InSe, ultrathin sheet, +2.4% uniaxial strain in its plane, at right angles to a shortest lattice vector
functional: PBEsol
remark: doubtful
hole mass (harmonic mean over directions): 2.956 m_e

rhombohedral LaFeO3, at 6 GPa
functional: PBEsol
hole mass (harmonic mean over directions): 0.456 m_e
largest spin moment on one atom: 3.606 μB
experimental value: LaFeO3 (orthorhombic perovskite, Pnma) at ambient pressure: ordered moment = 3.9 μB (for Fe)

TiSiO4 in #4, on the lattice of SiGeO4
functional: PBE
remark: doubtful
hole mass (harmonic mean over directions): 2.874 m_e

YSc2GaN4 in #139
functional: PBEsol
hole mass (harmonic mean over directions): 0.422 m_e
shear modulus (Hill average): 122.3 GPa
Young's modulus (Hill average): 303.4 GPa
elastic constant C11: 332.3 GPa
elastic constant C12: 88.89 GPa

RuO4 in C2/c, at 2 GPa
functional: r2SCAN+rVV10
remark: doubtful
hole mass (harmonic mean over directions): 1.912 m_e

Ca3PF3 in #221
functional: r2SCAN
hole mass (harmonic mean over directions): 0.513 m_e

ordered PbS0.6Te0.4 in #166, +1.6% biaxial strain in the (0001) plane, other dimensions held
functional: PBE
remark: doubtful
hole mass (harmonic mean over directions): 0.152 m_e

AgMgHBr2 in P2/m
functional: PBEsol
remark: doubtful
hole mass (harmonic mean over directions): 0.856 m_e

SbSI in #62, +1.5% shear strain between [010] and [100]
functional: LDA
remark: doubtful
hole mass (harmonic mean over directions): 0.452 m_e

Ba3ZrTi2O9 in #25, +2.4% biaxial strain in the (001) plane
functional: PBE
remark: doubtful
hole mass (harmonic mean over directions): 1.347 m_e

YNbO4 in #14
functional: PBEsol
hole mass (harmonic mean over directions): 5.896 m_e

InAl2P2As in #44
functional: PBEsol
remark: doubtful
hole mass (harmonic mean over directions): 0.528 m_e

Ba3HfTi2O9 in #25
functional: PW91
remark: doubtful
hole mass (harmonic mean over directions): 1.253 m_e

GeBi3SbS7 in #156
functional: LDA
remark: doubtful: the gap is so narrow that the bands may be inverted
hole mass (harmonic mean over directions): 0.218 m_e

nitratine (NaNO3) in #167, +0.75% shear strain between [0001] and [11-20]
functional: PBEsol
remark: doubtful
hole mass (harmonic mean over directions): 6.803 m_e

Al2GaAs3 in #119, +2% biaxial strain in the (110) plane
functional: SCAN
hole mass (harmonic mean over directions): 0.190 m_e
energy relative to the unstrained cell: 6.923 meV/atom
mean in-plane stress, positive in tension: 2.316 GPa

YCl3 in #148, at 1 GPa
functional: rev-vdW-DF2
hole mass (harmonic mean over directions): 1.161 m_e

MgCdZn2S4 in P3m1
functional: GLLB-SC
hole mass (harmonic mean over directions): 0.621 m_e

ZrPtS4 in #10
functional: PBE+D3(BJ)
hole mass (harmonic mean over directions): 0.534 m_e

Cr2O3 in #167, +0.75% uniaxial strain along [11-20]
functional: PBEsol
remark: doubtful
hole mass (harmonic mean over directions): 2.497 m_e

Na2MnCl4 in #55, +3% uniaxial strain along [001], other dimensions held
functional: PBE
hole mass (harmonic mean over directions): 2.646 m_e
largest spin moment on one atom: 4.472 μB
energy relative to the unstrained cell: 2.595 meV/atom
uniaxial stress, positive in tension: 1.313 GPa

KCaHfNbO6 in F-43m
functional: PBEsol
remark: doubtful
hole mass (harmonic mean over directions): 1.370 m_e

BaAlBO3F2 in #190, -1.5% biaxial strain in the (0001) plane
functional: PBEsol
remark: doubtful
hole mass (harmonic mean over directions): 3.737 m_e

SrMg2P2 in #164
functional: SCAN
hole mass (harmonic mean over directions): 0.382 m_e